Computed values

crystal; symmetry; system; functional; remark; result; expt.
Sn3Zn2O8; P63mc; -3% (0001) biaxial strain; HSE06@PBE; -; theoretical minimum vertical band gap 3.497 eV; -
cubic SrTiO3; Pm-3m; +3% uniaxial strain along [001]; rigid-ion Morse (force field); -; mean atomic volume 12.2 Å³/atom; unstrained SrTiO3 (Pm-3m): volume 11.85 Å³/atom (diffraction)
Zn6SSe5; Cm; -; PET-OMAD-S+D3(BJ) (machine-learned potential); -; E_f -0.64 eV per atom; -
Fe4TiY; F-43m; -; PET-OMat-S (machine-learned potential); without LO-TO splitting; highest phonon wavenumber at q = 0 (without LO–TO splitting) 319 1/cm; -
Ag2Co; P-3m1; in the CoCu2 lattice; revPBE; -; net magnetic moment μ 0.43 Bohr magnetons per atom; -
CuGe2TiO5; P3m1; in the CuGe2SnO5 lattice; rev-vdW-DF2; -; "mean nearest-neighbour distance 1.998 Å; ⟨dNN⟩ (Ti site, 6-fold coordination) 2.038 Å"; -
Mo2WTa; P2/m; +2% (001) biaxial strain; DFT-PBE; -; "d_max from W to its first coordination shell 2.842 Å; lattice strain perpendicular to the (001) planes -1.737 %"; -
SiGe; P3m1; -; DFT (LDA); -; bulk modulus B 86 GPa; -
post-perovskite calcium ruthenium trioxide; -; -; DFT-PBEsol; -; mean atomic volume 10.9 Å³/atom; CaRuO3 (Pnma): volume 11.29 Å³/atom (diffraction)
Zn4S2SeTe; P3m1; ordered P3m1 structure with 30% unlike-atom pairs; Stillinger-Weber (force field); -; mean atomic volume 23.0 Å³/atom; -
FePtPdNi; Cmmm; +1.5% biaxial strain in the (001) plane, other dimensions held; PET-OMat-S (machine-learned potential); -; "strain energy 7.810 meV atom⁻¹; ⟨σ∥⟩ (tension positive) 5.936 GPa"; -
B4 magnesium selenide; -; -; DFT-r2SCAN; -; "Hill-averaged shear modulus GH 17.46 GPa; Hill Young's modulus EH 46.96 GPa; second-order elastic constant C11 75.69 GPa; second-order elastic constant C12 42.03 GPa; second-order elastic constant C13 35.35 GPa"; -
Ga2AlN3; P-3m1; in the AlSc2N3 lattice; DFT-PBE; -; me* 0.23 mₑ; -
CrFeSiGe; P21; -0.5% (100) biaxial strain; DFT-PBEsol; -; "unit-cell parameter a 4.599 Å; unit-cell edge length b 4.520 Å; lattice parameter c 4.564 Å; theoretical density 7.303 g cm⁻³; mean nearest-neighbour distance 2.308 Å; d_min(Si–first shell) 2.251 Å"; -
SnSi11; R3; in the GeSi11 lattice; PET-OMat-S (machine-learned potential); -; "Hill-averaged shear modulus GH 54.39 GPa; Hill Young's modulus EH 136.7 GPa; second-order elastic constant C11 170.6 GPa; second-order elastic constant C12 62.54 GPa; second-order elastic constant C13 44.36 GPa; second-order elastic constant C33 200.1 GPa"; -
Bi2Te3-type indium(III) telluride; -; -; MACE-MPA-0 (machine-learned potential); doubtful: it includes the strain energy of another functional's geometry; E_f -0.27 eV per atom; In2Te3 (ZnS type, F-43m): formation enthalpy -199 kJ/mol (298 K)
silver bifluoride; R-3m; -; DFT-PBEsol; -; "minimum optical phonon frequency ω_min at the Γ point (imaginary modes negative) 107.1 1/cm; mean electronic dielectric constant ε∞ 2.468"; -
Sn2CdMgO6; R3; -1% (0001) biaxial strain; PBEsol+D3; -; me* 0.22 mₑ; -
VNb2Hf2C5; R3m; -; DFT-PBEsol; -; density of electronic states g(E) within roughly 0.2 eV on either side of the Fermi level 0.344 states/eV per atom; -
PtNi2Si6; P-3m1; -; DFT-r2SCAN; -; density of electronic states g(E) within roughly 0.2 eV on either side of the Fermi level 0.277 states/eV per atom; -
Ta2ZrC3; P21/m; -; r2SCAN+SOC; doubtful: it includes the strain energy of another functional's geometry; E_f -0.88 eV per atom; -
ZnMgS2; P-4m2; -; DFT-PBE; without LO-TO splitting; highest phonon wavenumber at q = 0 (without LO–TO splitting) 338 1/cm; -
ZnCdSe2; R3m; +1% (0001) biaxial strain; DFT (LDA); -; theoretical minimum vertical band gap 0.605 eV; unstrained ZnCdSe2 (alloy, F-43m): band gap 2.1 eV (experimental value quoted from Adachi's 2009 compilation)
HfZrSnS6; P3m1; -2% biaxial strain in the (0001) plane; PBE+D3(BJ); -; me* 0.48 mₑ; -
zinc blende beryllium sulfide; F-43m; -; DFT-r2SCAN; -; E_f -1.23 eV per atom; formation enthalpy -233 kJ/mol (298 K, thermochemical tables)
SnSi4C5; P3m1; -; DFT-PBE; -; "unit-cell parameter a 3.198 Å; lattice parameter c 13.15 Å; theoretical density 4.150 g cm⁻³; mean nearest-neighbour distance 1.913 Å"; -
SnCs2BrI5; I4mm; -; PET-OMAD-S (machine-learned potential); -; E_f -1.13 eV per atom; -
InGa3Se3S; P3m1; +3% uniaxial strain along [1-100]; PBE+D3(BJ); -; mean atomic volume 25.1 Å³/atom; -
NbTaC2; P-6; -; DFT-PBEsol; -; E_f -0.15 eV per atom; -
SnAsGe2; Pmm2; -; MS2; -; "density of electronic states g(E) within roughly 0.2 eV on either side of the Fermi level 0.388 states/eV per atom; average vF 9.662 10⁵ m/s"; -
CrMoO6; Amm2; +1.5% (001) biaxial strain; DFT-PBEsol; -; mean atomic volume 13.9 Å³/atom; -
Ta6Ti; R-3; +1.5% (0001) biaxial strain; EAM (force field); -; mean atomic volume 18.3 Å³/atom; -